| Formula | Symmetry | Case | experiment | Functional | Remark | Result |
|---|---|---|---|---|---|---|
| NBT (NaBiTi2O6) | C2/m | - | - | MACE-MPA-0 (machine-learned potential) | - | average volume per atom 15.9 Å³ per atom |
| calcium zirconium cobalt silicide CaZrCo4Si4 | C2/m | uniaxially strained by -0.75% along [010] | - | PET-OMat-S (machine-learned potential) | - | average volume per atom 14.1 Å³ per atom |
| indium gallium phosphide In3GaP4 | Pm | - | - | PBE | - | a 6.776 Å; b 4.122 Å; unit cell dimension c 7.151 Å; calculated density 4.473 g/cc; average nearest-neighbour interatomic distance 2.485 Å; conventional unit cell angle β 90.00 ° |
| copper indium gallium oxide Cu2InGaO4 | P2/m | uniaxially strained by -3% along [100] | - | PET-MAD-S 1.6 (machine-learned potential) | without LO-TO splitting | highest-frequency Γ mode without LO–TO splitting 691 1/cm |
| trigonal Te | P3121 | +2.4% biaxial strain in the (0001) plane | - | r2SCAN+D3(BJ)-ATM | - | strain energy per atom 2.508 meV/atom; ⟨σ_∥⟩ (tension positive) 0.446 GPa |
| NbTl6AsSe8 | P-43m | - | - | HSE06@PBE | - | calculated E_g (direct) 1.831 eV |
| Co-Fe compound CoFe | Pm-3m | uniaxially strained by +2% along [111] | unstrained CoFe (Pm-3m): ordered moment = 2.8 μB (for Fe, ordered alloy, approximate, neutron diffraction and magnetization) | PBEsol | - | density of states within about 0.2 eV of the Fermi energy 0.751 states/eV per atom; spin polarisation in the vicinity of the Fermi level -63.60 %; maximum local spin moment 2.703 μ_B; strain energy per atom 4.327 meV/atom; uniaxial stress σ (positive in tension) 6.444 GPa |
| MoAg | Cmmm | - | - | PBEsol | - | a 3.721 Å; b 3.743 Å; unit cell dimension c 4.503 Å; calculated density 10.79 g/cc; average nearest-neighbour interatomic distance 2.639 Å; shortest bond length from Ag to its first coordination sphere 2.639 Å |
| ZrSnTe | P4/nmm | - | - | PBE+D3(BJ) | - | incompressibility 92 GPa |
| hafnium zirconium titanium oxide HfZrTi2O8 | Pmm2 | - | - | PBEsol | - | formation energy -3.22 eV per atom |
| Al4P3As | Amm2 | - | - | PET-MAD-S 1.6 (machine-learned potential) | - | average volume per atom 21.1 Å³ per atom |
| manganese orthotellurate (Mn3TeO6) | R-3 | uniaxially strained by -1% along [11-20] | unstrained Mn3TeO6 (Mg3TeO6 type, R-3): density = 5.31 g/cm³ (X-ray density); unstrained Mn3TeO6 (R-3): a = 8.867, c = 10.673 Å (293 K, diffraction) | PBEsol | - | unit cell dimension c 10.74 Å; calculated density 5.379 g/cc; average nearest-neighbour interatomic distance 1.993 Å; shortest bond length from O to its first coordination sphere 1.952 Å; maximum distance from O to its first-shell neighbors 2.436 Å; mean transverse normal strain 0.385 % |